Calculated properties

Ca1 Cd1 O1 Se1 (space group P6_3mc) was studied in HSE, where its calculated bandgap equals 2.10 eV.

Pb1 Sn1 (space group R-3m) was studied in HISS+SOC, where its calculated bandgap equals 0.00 eV.

Experiment gives PtS2 (P-3m1) at ambient pressure a band gap of 0.95 eV. Within rSCAN, 1T-PtS2 (space group P-3m1) (at 4.5 GPa) is found to have a calculated bandgap of 0.00 eV.

Cd1 Cu2 S2 Si1 Te2 (space group Fmm2) was studied in DD-r²SCANH, where its calculated bandgap equals 1.30 eV.

Within HSE, ordered InTe0.5Se0.5 (space group Ima2) is found to have a calculated bandgap of 0.33 eV.

Within HSE, H6 Mn1 Na3 (space group R-3) ((11-20) plane strained biaxially by -1.2%) is found to have a calculated bandgap of 2.42 eV.

Al2 Mg1 O4 (space group Cmcm) was studied in HSE, where its calculated bandgap equals 7.11 eV.

Within GGA-PBEsol, CsRb3As4H4 (space group P1) (remark: doubtful: it relaxed to a cell whose proportions differ from the given one's by over 8%) is found to have a calculated bandgap of 0.21 eV.

As measured, Bi1 Na1 O8 W2 (alloy, I41/a) has a band gap of 3.6 eV (10 K, optical transmission). Within HSE, Bi1 Na1 O8 W2 (space group I-4) is found to have a calculated bandgap of 4.22 eV.

Cs3 Fr2 H6 Na1 (space group Cm) was studied in HSE, where its calculated bandgap equals 2.94 eV.

Au1 Te2 Y1 (space group R-3m) was studied in GW (G₀W₀@HSE06), where its calculated bandgap equals 2.05 eV.

Pt1 S3 Se1 Ti1 (space group P3m1) ((0001) plane strained biaxially by +1.6%) was studied in LDA, where its calculated bandgap equals 0.00 eV.